First-principles data

compound, space group, case, functional, remark, result, experiment
Cd4 Ge3 Sr1, P4/mmm, -, r2SCAN+D3(BJ), -, energy of formation -0.19 eV per atom, -
Ag1 Co6 Cu1, Pmm2, P = 2.5 GPa, CHGNet 0.3.0 (machine-learned potential), -, volume 11.8 Å³ per atom, -
Hf2 La2 O7, P21, -, HSE06, doubtful: it includes the strain energy of another functional's geometry, energy of formation -3.64 eV per atom, -
Ca4As2BrI, R-3m, -, PBEsol, -, lowest optical phonon at the zone centre (negative if imaginary) 44.00 cm⁻¹, -
Be1 Cd1 Hg1 Te3, Cm, -, PBEsol, doubtful, mean electronic relative permittivity 10.55; long-wavelength refractive index (mean over directions) 3.249, -
Cs1 Pt2 Rb3 Sb4, Amm2, -, HSE06, -, calculated band gap 1.19 eV, -
VRe, P21/m, -, PBEsol, -, volume 13.7 Å³ per atom, -
Bi1 Gd1 O2 S1, Cm, -, HSE06, -, largest spin moment on one atom 6.847 μB, -
Ir5 Ti1, F-43m, -, r2SCAN, -, volume 15.5 Å³ per atom, -
Cd8S3O2SeTe2, Pmm2, -, r2SCAN, -, volume 25.4 Å³ per atom, -
C5H8F4N2O, C2/c, "(001) biaxial strain, ε = +0.75%", r2SCAN+rVV10, -, "energy relative to the unstrained cell 0.088 meV/atom; mean in-plane stress, positive in tension 0.179 GPa", -
thortveitite (Sc2Si2O7), -, P = 10 GPa, evGW0@r2SCAN, -, onset of strong absorption (10 per μm) 8.968 eV; reflectance at 589 nm 6.498 %; refractive index at 589 nm 1.684; extinction coefficient at 589 nm 0.000; refractive index at 193 nm 1.826; extinction coefficient at 193 nm 0.000, "Sc2Si2O7 (thortveitite, C2/m) at ambient pressure: refractive index 1.809 (single crystal, at 589 nm, greatest principal value)"
γ-TaNO, -, "(100) biaxial strain, ε = +0.8%", PBEsol, -, "energy relative to the unstrained cell 1.795 meV/atom; mean in-plane stress, positive in tension 2.830 GPa", -
CaSr3Pd, I4mm, -, PBEsol, -, calculated band gap 0.00 eV, -
Pu1 Te1, Pm-3m, -, r2SCAN, -, energy of formation -1.47 eV per atom, -
YAG (Y3Al5O12), Ia-3d, -, PBEsol, -, energy of formation -3.35 eV per atom, "formation enthalpy -7177 kJ/mol (298 K, calorimetry)"
Al3 Cu1 Sc2, P3m1, -, HSE06, without LO-TO splitting, top optical phonon 389 cm⁻¹, -
C4 Ta1 Ti3, Pm-3m, same cell size and shape as Hf3TaC4, PBEsol, -, density of states within about 0.2 eV of the Fermi level 0.251 states/eV per atom; shear modulus (Hill average) 131.1 GPa; Young's modulus (Hill average) 303.0 GPa; elastic constant C11 279.4 GPa; elastic constant C12 80.52 GPa; elastic constant C44 157.7 GPa, -
Ga, R-3m, -1.5% biaxial strain in the (0001) plane, BEEF-vdW, -, volume 23.0 Å³ per atom, "unstrained Ga (Cmcm): volume 18.63 Å³/atom (220 K, diffraction)"
Cl1 H1 S1 Ti1, R3m, "+1.6% (0001) biaxial strain, out-of-plane dimension fixed", HSE06+D3, -, mean electron mass 2.10 electron masses, -
Cl6 Cr1, P-31m, same cell size and shape as MoCl6, PBEsol+DMFT, -, calculated band gap 0.00 eV, -
As2 Cu1 O6, P-1, -0.8% axial strain in the [010] direction, PBEsol+DMFT, -, calculated band gap 3.44 eV, -
Mo2 O8 Ta1, P-3m1, -, LDA (VWN), -, density of states within about 0.4 eV of the Fermi level 0.279 states/eV per atom, -
Ca1 Cu1 Ga2 Pd1, I-4m2, P = 10 GPa, r2SCAN, -, change in volume -10.36 %, -